Formula & Symmetry & Case & Method & Remark & Result & experimental value \\
\hline
Ag₂AuTi & P4/mmm & - & GGA-PBEsol & - & calculated band gap 0.00 eV & - \\
MoWS₄ & P-3m1 & - & rVV10 & - & density 6.081 g/cm³; mean distance to the nearest neighbour 2.438 Å; lattice constant a 3.214 Å; lattice constant c 24.91 Å; mean distance from the S site to its 3 nearest neighbours 2.438 Å & - \\
ReSSe & P6₃mc & at 3 GPa & PBE+D3(BJ) & - & volume 16.9 Å³ per atom & - \\
NaAuTe & P63/mmc & +1% uniaxial strain along [0001] & r²SCAN & without LO-TO splitting & highest zone-center phonon 128 cm⁻¹ & - \\
Sr₂SbF & P4/mmm & - & SevenNet-0 (machine-learned potential) & - & formation energy -2.04 eV per atom & - \\
GaCo & R-3m & - & GGA-PBEsol & - & formation energy -0.13 eV per atom & GaCo (B2, Pm-3m): formation enthalpy = -71 kJ/mol \\
SnSi₄C₅ & P3m1 & - & GGA-PBEsol & - & hole mass (harmonic mean over directions) 0.600 m_e & - \\
D022 Al₃V & - & - & GGA-PBE & - & mean Fermi velocity 2.118 10⁵ m/s & - \\
ZnCdSSe & Pmm2 & +2% biaxial strain in the (010) plane, other dimensions held & HSE06@PBE & - & calculated smallest direct gap 1.665 eV & Cd0.5Zn0.5S0.5Se0.5 (wurtzite, P63mc): band gap = 2.43 eV (film, 300 K, optical transmission) \\
Ti₂PdPtGe₄ & Pm & - & GGA-PBE & - & density 8.408 g/cm³; mean distance to the nearest neighbour 2.603 Å; lattice constant a 5.725 Å; lattice constant b 3.698 Å; lattice constant c 6.416 Å; β of the conventional cell 90.04 ° & - \\
V₃TlK₂F₁₂ & R-3m & - & r²SCAN & - & largest spin moment on one atom 1.890 μB & - \\
RhAl₂ & P4/mmm & - & PET-OMat-S (machine-learned potential) & - & volume 16.9 Å³ per atom & - \\
rock salt TiN & Fm-3m & - & LDA & - & density of states within about 0.2 eV of the Fermi level 0.404 states/eV per atom; mean Fermi velocity 7.302 10⁵ m/s & - \\
Ta₂MoWS₈ & P3m1 & at 2 GPa & r²SCAN & - & density of states within about 0.4 eV of the Fermi level 0.313 states/eV per atom & - \\
ReAg2Cl6 & R-3 & -0.8% biaxial strain in the (0001) plane & HSE06@PBE & - & calculated band gap 2.27 eV & - \\
Zn₂PBr & - & 2D form, -1.5% uniaxial strain along a shortest lattice vector & GGA-PBEsol & doubtful & ionization energy 4.16 eV & - \\
chalcopyrite GaCuSe₂ & - & - & GGA-PBE & without LO-TO splitting & highest zone-center phonon 231 cm⁻¹ & highest zone-centre phonon = 273 cm⁻¹ (chalcopyrite, single crystal, E mode, Raman) \\
InFe₄Gd₇Ge₁₂ & P4/m & - & PBE+U & - & volume 19.7 Å³ per atom & - \\
FePtPdNi & Pmmm & -3.6% biaxial strain in the (001) plane, other dimensions held & MACE-MPA-0 (machine-learned potential) & - & energy relative to the unstrained cell 54.95 meV/atom; mean in-plane stress, positive in tension -20.38 GPa & - \\
InTe & - & 2D form & HSE06@PBE & - & electron affinity 3.84 eV & - \\
InSc₅N₆ & P2/m & - & GGA-PBE & without LO-TO splitting & highest zone-center phonon 623 cm⁻¹ & - \\
rock salt HfN & - & +3.6% biaxial strain in the (111) plane & GGA-PBE & doubtful & energy relative to the unstrained cell 38.97 meV/atom & - \\
ZrSn3S8 & R-3m & - & GGA-PBE & - & electron effective mass 0.48 electron masses & - \\
beta′-AgZn & Pm-3m & +1.5% shear strain between [001] and [110] & PET-MAD-S 1.6 (machine-learned potential) & - & energy relative to the unstrained cell 0.695 meV/atom; shear stress 0.937 GPa & - \\
Sb₂S₃ & - & 2D form, -1.5% biaxial strain in its plane & optB88-vdW & - & hole mass (harmonic mean over directions) 1.441 m_e & - \\
MgSnO₂ & P4mm & - & SCAN & - & electron effective mass 0.50 electron masses & - \\
NiPd₂RuSi₄ & Pm & - & GGA-PBE & - & density of states within about 0.2 eV of the Fermi level 0.263 states/eV per atom & - \\
VBiSe₄ & P2₁/m & started as P21/m & GGA-PBEsol & - & energy relative to the Cmcm structure -11.03 meV/atom & - \\
Ga₄Sb₃Bi & P-43m & - & GGA-PBE & - & formation energy -0.13 eV per atom & - \\
Ga₂O₂Se & I4/mmm & - & AM05 & - & lowest optical phonon at the zone centre (negative if imaginary) -99.47 cm⁻¹ & - \\
CuFCl & F-43m & - & PBE+U & - & calculated band gap 0.00 eV & - \\
2H-SiC & P63mc & -1.5% uniaxial strain along [0001], other dimensions held & Tersoff (force field) & - & energy relative to the unstrained cell 4.102 meV/atom; uniaxial stress, positive in tension -8.784 GPa & - \\